Hf3ZrS8 (R-3m), sheet, 2 layers by N12-SX => valence band maximum below the vacuum level 6.97 eV
Cd3SnSe4 (I-42m), (100) surface, 15.6 Å film by HSE06 => valence band maximum below the vacuum level 5.40 eV
Cs2TeCl4Br2 (I4/mmm), (100) surface, 11.3 Å film by rSCAN => valence band maximum below the vacuum level 6.53 eV
YWN3 (Ama2), (100) surface, 5.6 Å film by r²SCAN+SOC => valence band maximum below the vacuum level 4.40 eV
MgSn4ZnO6, neutral Sn vacancy (V_Sn) (site 1 of 4) in a sheet, 36 atoms per supercell by r²SCAN (remark: doubtful) => valence band maximum below the vacuum level 5.28 eV
SiBiTe3, nanosheet by PBEsol => valence band maximum below the vacuum level 5.29 eV
HfSeHBr, neutral Hf vacancy (V_Hf) in a sheet, 36 atoms per supercell by r²SCAN (remark: doubtful) => valence band maximum below the vacuum level 6.57 eV
MgLu2TiO6 (R-3, No. 148), (11-20) surface, 10.9 Å thick film by r²SCAN => valence band maximum below the vacuum level 6.33 eV
HfO2 (C2/m, No. 12), (110) surface, 8.9 Å thick film by WC => valence band maximum below the vacuum level 7.12 eV
As2O3 (C2, No. 5), nanosheet, layer count 1 by HSE12s => valence band maximum below the vacuum level 6.89 eV
SrMg2As2 (P-3m1, No. 164), (10-11) surface, 16.9 Å thick film by LDA => valence band maximum below the vacuum level 4.03 eV
tetragonal YNbO4 (I41/a), (001) surface, 13.6 Å film by HSE06 => valence band maximum below the vacuum level 8.33 eV
CaMg5As4 (P-3m1, No. 164), (11-20) surface, 4.3 Å thick film by PBEsol => valence band maximum below the vacuum level 4.53 eV
Cs2WO2F4 (C2/m, No. 12), (010) surface, 9.2 Å thick film by r²SCAN+rVV10 => valence band maximum below the vacuum level 5.99 eV
HgSe (Pnma, No. 62), nanosheet, layer count 1 by rev-vdW-DF2 => valence band maximum below the vacuum level 5.21 eV [experimental value: HgSe (F-43m): ionisation energy 5.8 eV (photoelectric threshold)]
HgSbTeI (Cm), (010) surface, 10.6 Å film by r²SCAN => valence band maximum below the vacuum level 5.06 eV
AgP2BiSe6 (R-3, No. 148), nanosheet, layer count 2 by LDA => valence band maximum below the vacuum level 5.68 eV
KMnF4 (P21/c, No. 14), (010) surface, 7.7 Å thick film by BEEF-vdW => valence band maximum below the vacuum level 5.85 eV
Li3SbO4 (P2/c, No. 13), (010) surface, 12.2 Å thick film by rSCAN => valence band maximum below the vacuum level 6.64 eV
KHg2AlS4 (I222, No. 23), (010) surface, 11.2 Å thick film by HSEsol+SOC => valence band maximum below the vacuum level 6.89 eV
BaSrTe2 (R3m), (11-20) surface, 7.0 Å film by HISS => valence band maximum below the vacuum level 4.65 eV
In3As2Sb (Cmc21, No. 36), (010) surface, 11.4 Å thick film by PBEsol => valence band maximum below the vacuum level 4.78 eV
Na2TlPO4 (I-42m), (100) surface, 8.4 Å film by r²SCAN+D3(BJ) => valence band maximum below the vacuum level 5.94 eV
ZrSnS4 (P21/m, No. 11), nanosheet, layer count 1 by r²SCAN+D3(BJ) => valence band maximum below the vacuum level 6.97 eV
WTiSiC3 (P3m1), (11-20) surface, 4.7 Å film by r²SCAN+SOC => valence band maximum below the vacuum level 4.46 eV
Mg3HfTi2N6 (C2/m, No. 12), (010) surface, 9.2 Å thick film by HSEsol => valence band maximum below the vacuum level 5.05 eV
KSnF3 (R-3, No. 148), (10-11) surface, 10.7 Å thick film by PBEsol => valence band maximum below the vacuum level 5.12 eV
Hf2CN4 (P-3m1, No. 164), (10-11) surface, 5.7 Å thick film by vdW-DF-C09 => valence band maximum below the vacuum level 5.65 eV
CsRbCd2P2 (P-3m1, No. 164), (11-20) surface, 8.8 Å thick film by HSE06 => valence band maximum below the vacuum level 3.77 eV
SrGeV2O8 (C2/m, No. 12), (110) surface, 9.2 Å thick film by BLYP => valence band maximum below the vacuum level 8.00 eV
layered antiperovskite Na4OI2, (100) surface, 6.9 Å thick film by HISS => valence band maximum below the vacuum level 5.80 eV
CdS (R3m), (11-20) surface, 8.2 Å film by HSEsol => valence band maximum below the vacuum level 6.68 eV [experimental value: CdS (P63mc): ionisation energy 7.26 eV (photoemission)]